When rhombohedral ordered CGe0.5Si0.5 (space group R3m, no. 160) (-3% (0001) biaxial strain) is calculated with mBEEF, the density of states within about 0.2 eV of the Fermi level is 0.197 states/eV per atom.
When ZrFeCo4 (space group F-43m) (-3.6% biaxial strain in the (001) plane) is calculated with LDA, the volume is 11.4 Å³/atom.
When tetragonal ZnCu2CrN (space group P4/mmm, no. 123) (-1.5% (001) biaxial strain) is calculated with PBEsol, the calculated band gap is 0.00 eV.
When bismuthinite (Bi2S3) (+3% (100) biaxial strain) is calculated with PET-OMAD-S+D3(BJ) (machine-learned potential), the energy relative to the unstrained cell is 11.81 meV/atom and the mean in-plane stress, positive in tension is 2.616 GPa.
We ran MACE-MPA-0 (machine-learned potential) on YS2 (space group P42/mnm) (remark: without LO-TO splitting) and found that its highest zone-center phonon frequency is 322 cm-1.
When orthorhombic Cu3V (space group Pmmn, no. 59) is calculated with rev-vdW-DF2, the calculated band gap is 0.00 eV.
When tetragonal Cu2ZnMnTe4 (space group P-42m, no. 111) is calculated with PBEsol (remark: not the ground state), the net magnetic moment is 0.00 μB/atom.
When tetragonal AlGaAu2Y (space group P4/nmm, no. 129) is calculated with PBEsol, the density of states within about 0.2 eV of the Fermi level is 0.487 states/eV per atom.
We ran r2SCAN on orthorhombic Ni6VTa (space group Pmm2, no. 25) (+2.4% (010) biaxial strain) and found that its lattice constant a is 4.239 Å, its lattice constant b is 4.931 Å, its lattice constant c is 4.533 Å, its density is 10.24 g/cm³, its mean distance to the nearest neighbour is 2.438 Å and its shortest distance from Ni to its first shell of neighbours is 2.405 Å.
When γ-nitrogen (N) is calculated with HSE06+D3, the calculated band gap is 9.08 eV. In the lab, N2 (Pa-3) shows an optical gap of 8.5 eV (film, 6 K, VUV absorption).
When C5H10CdN4O4S2 (space group P212121) is calculated with r2SCAN+D3(BJ), the calculated smallest direct gap is 4.398 eV.
When Sr4In2P (space group I41/amd) is calculated with SOGGA, the density of states within about 0.4 eV of the Fermi level is 0.603 states/eV per atom.
When orthorhombic AlCoNO (space group Pmc21, no. 26) is calculated with LDA+U+SOC (remark: not the ground state), the net magnetic moment is 0.75 μB/atom.
When monoclinic Ni3Pt3Ge4 (space group Cm, no. 8) (under 10 GPa pressure) is calculated with r2SCAN, the lattice constant a is 11.69 Å, the lattice constant b is 3.258 Å, the lattice constant c is 7.256 Å, the density is 12.64 g/cm³, the mean distance to the nearest neighbour is 2.400 Å and the shortest distance from Pt to its first shell of neighbours is 2.413 Å.
We ran HSE06 on cubic CuMg2 (space group Fm-3m, no. 225) and found that its calculated band gap is 0.00 eV. As measured, CuMg2 (Fddd) has a band gap of 0 eV (metallic, no gap).
We ran WC on Pb2BiNbO6 (space group C2/m) and found that its hole mass (harmonic mean over directions) is 0.494 m_e.
When CsRbAgSb (space group P21/m) is calculated with rSCAN, the hole mass (harmonic mean over directions) is 1.974 m_e.
When trigonal Rh2LaO6 (space group P-31m, no. 162) is calculated with WC, the density of states within about 0.2 eV of the Fermi level is 0.508 states/eV per atom, the spin polarisation near the Fermi level is -6.61 % and the largest spin moment on one atom is 0.731 μB.
When WMoAs2Br2 (space group P3m1) (+2% biaxial strain in the (0001) plane) is calculated with rev-vdW-DF2, the hole mass (harmonic mean over directions) is 4.689 m_e, the energy relative to the unstrained cell is 8.658 meV/atom and the mean in-plane stress, positive in tension is 3.398 GPa.
When orthorhombic Mo2VHfN2 (space group Amm2, no. 38) is calculated with PBEsol, the volume is 12.4 Å³/atom.
We ran PET-OMat-S+D3(BJ) (machine-learned potential) on orthorhombic ordered MgSb0.5P1.5 (space group Cmc21, no. 36) (remark: without LO-TO splitting) and found that its highest zone-center phonon frequency is 362 cm-1.
We ran r2SCAN on orthorhombic ZnTe (space group Pnma, no. 62) (under 0.5 GPa pressure) and found that its calculated band gap is 1.52 eV. In experiments on ZnTe (F-43m) at ambient pressure, the band gap is 2.26 eV (bulk).
We ran rev-vdW-DF2 on tetragonal Bi3Se3O2 (space group I4/mmm, no. 139) (under 6 GPa pressure) and found that its volume is 21.2 Å³/atom.
When orthorhombic Na2GeSSe2 (space group Cmc21, no. 36) is calculated with PBEsol, the formation energy is -0.75 eV/atom.
We ran HSEsol on Sr2GeO4 (space group Fddd) (+1.6% uniaxial strain along [100]) and found that its calculated band gap is 5.02 eV.
When orthorhombic GaCuZn2Se4 (space group Pmm2, no. 25) is calculated with MACE-MPA-0 (machine-learned potential), the volume is 23.4 Å³/atom.
We ran LDA on triclinic C4H6N4O3S2 (space group P-1, no. 2) and found that its mean electron effective mass is 3.18 m_e.
We ran B1WC on monoclinic ordered LuSc1.5Ga0.5N3 (space group Pm, no. 6) and found that its calculated smallest direct gap is 1.204 eV.
When monoclinic Sn5Se7 (space group C2/m, no. 12) is calculated with PET-OMat-S (machine-learned potential) (remark: without LO-TO splitting), the highest zone-center phonon frequency is 180 cm-1.
We ran RPA@r2SCAN on MgZnMo2P4 (space group P-3m1) and found that its formation energy is -0.46 eV/atom.
We ran r2SCAN+D4 on triclinic C10H12P2O4 (space group P-1, no. 2) and found that its calculated smallest direct gap is 3.951 eV.
We ran r2SCAN on tetragonal Pd5MnSb (space group P4/mmm, no. 123) and found that its longitudinal speed of sound in a polycrystal is 4.691 km/s, its transverse speed of sound in a polycrystal is 2.346 km/s and its elastic Debye temperature is 306.8 K.